B2 TiAu (Pm-3m), at 7.5 GPa
functional: LDA
calculated band gap: 0.0 eV

AlMn3 (P6_3/mmc)
functional: MS-PBEl
remark: not the ground state
calculated band gap: 0.0 eV

Mo5Co3Ni2 (Cm), at 10 GPa
functional: HSE12s
calculated band gap: 0.0 eV

KCdCO3H (P-6m2), on the lattice of KCdCO3F
functional: r²SCAN
calculated band gap: 1.9 eV

Ca3NSb2Sc (Immm), -0.5% uniaxial strain along [010]
functional: HSE06
calculated band gap: 0.5 eV

C10H8I2N2Ni (C2/c)
functional: HSE06
calculated band gap: 2.3 eV

Mg2SnTe4 (I-42m)
functional: revTPSS
calculated band gap: 1.1 eV

PdPt2Si4 (R-3m), -1.6% biaxial strain in the (0001) plane
functional: GGA-PBEsol
calculated band gap: 0.0 eV

AgAlCuNi (Pmmm), +3% biaxial strain in the (001) plane
functional: HSE12s
calculated band gap: 0.0 eV

C22H14N2 (P2_1/c), at 6 GPa
functional: HSE06+D3(BJ)
calculated band gap: 2.5 eV

HfPt2P2 (P-3m1)
functional: LDA
calculated band gap: 0.0 eV

CTe2 (Pnma)
functional: r²SCAN+rVV10
calculated band gap: 1.2 eV

C20H10N4O2 (P-1)
functional: LDA
calculated band gap: 1.2 eV

C3NbWZr (P3m1)
functional: HSE12s
calculated band gap: 0.0 eV

Pd3Te8 (R-3), +2.4% uniaxial strain along [0001], other dimensions held
functional: optB88-vdW
calculated band gap: 0.0 eV

AgCo (P4/nmm)
functional: HISS
calculated band gap: 0.0 eV

Li2S2SiTe2Zn (C2)
functional: SG4
calculated band gap: 1.8 eV

C8H10N2O6 (P1), -2.4% uniaxial strain along [100]
functional: LDA
calculated band gap: 2.5 eV

Li2ScTe4Y (Imma)
functional: EV93
calculated band gap: 0.9 eV

Ba3Mg4Zn2Sb6 (P31m), -2.4% uniaxial strain along [11-20]
functional: HSE06
calculated band gap: 1.0 eV

Pb3S4Se4W (R3m)
functional: SCAN
calculated band gap: 0.6 eV

RhC6N6H3 (P-31m), +2.4% biaxial strain in the (0001) plane
functional: HSE06
calculated band gap: 7.1 eV

MoP2 (Pa-3)
functional: HSE06
calculated band gap: 0.0 eV
observed: MoP2 (orthorhombic Cmc21): band gap 0 eV (metallic, no gap)

ZrNi2Si2 (I4/mmm), +2% biaxial strain in the (001) plane
functional: rVV10
calculated band gap: 0.0 eV